DFT results

orthorhombic MgPtAu₄ (space group No. 38); r2SCAN meta-GGA; V/N 16.9 Å^3/atom
monoclinic LiFeO(AsO₄) (space group No. 13); r2SCAN+U; V/N 11.8 Å^3/atom
trigonal CrWCl₆ (space group No. 162); r2SCAN+U+rVV10; V/N 25.0 Å^3/atom
tetragonal SrPd₂ZnGa (space group No. 107); r2SCAN meta-GGA; V/N 19.9 Å^3/atom
tetragonal K₄CdO₂F₂ (space group No. 139); r2SCANh; V/N 20.1 Å^3/atom
tetragonal BaReO₃N (space group No. 76); HSE06 hybrid DFT; V/N 17.2 Å^3/atom
Sn4Ge3As2Te7 (space group Cm); r2SCAN+rVV10; V/N 29.0 Å^3/atom
monoclinic Cs₂PtSe₄ (space group No. 12); r2SCAN+rVV10; V/N 32.5 Å^3/atom
cubic LuMnRh₂ (space group No. 225); r2SCAN meta-GGA; V/N 16.2 Å^3/atom
tetragonal RbCuF₄ (space group No. 123); r2SCAN meta-GGA; V/N 14.8 Å^3/atom
Ge (space group P43212); r2SCAN meta-GGA; V/N 20.9 Å^3/atom [observed: volume 20.45 Å³/atom (diffraction)]
cubic Cs₂AgCrI₆ (space group No. 225); r2SCAN+rVV10; V/N 37.8 Å^3/atom
TaW4B3 (space group I4/mcm), no spin; r2SCAN meta-GGA; V/N 12.1 Å^3/atom
rhombohedral CuBe₂CrO₄ (space group No. 166); r2SCAN+U; V/N 8.7 Å^3/atom
orthorhombic MgInPTe (space group No. 31); HSEsol; V/N 28.5 Å^3/atom
trigonal UPtAs (space group No. 164); r2SCAN meta-GGA; V/N 21.1 Å^3/atom
CdI2-type GeI₂; rev-vdW-DF2; V/N 35.7 Å^3/atom [observed: GeI2 (P-6m2): volume 32.94 Å³/atom (diffraction)]
hexagonal Cs₂LiGdI₆ (space group No. 186); GGA-PBE; V/N 45.5 Å^3/atom
cubic Rb₂LiCoF₆ (space group No. 225); r2SCAN meta-GGA; V/N 13.6 Å^3/atom
monoclinic Li₂AgF₄ (space group No. 14); r2SCAN meta-GGA; V/N 12.2 Å^3/atom
Li5AlO4 (space group P-4m2); GGA-PBEsol; V/N 9.3 Å^3/atom [observed: Li5AlO4 (Pmmn): volume 9.36 Å³/atom (diffraction)]
monoclinic Li₄Ti₃O₈ (space group No. 5); r2SCAN+U; V/N 9.6 Å^3/atom
orthorhombic Cs₄CuNiS₄ (space group No. 23); r2SCAN meta-GGA; V/N 31.3 Å^3/atom
tetragonal K₂BaSbH (space group No. 123); HSEsol; V/N 30.3 Å^3/atom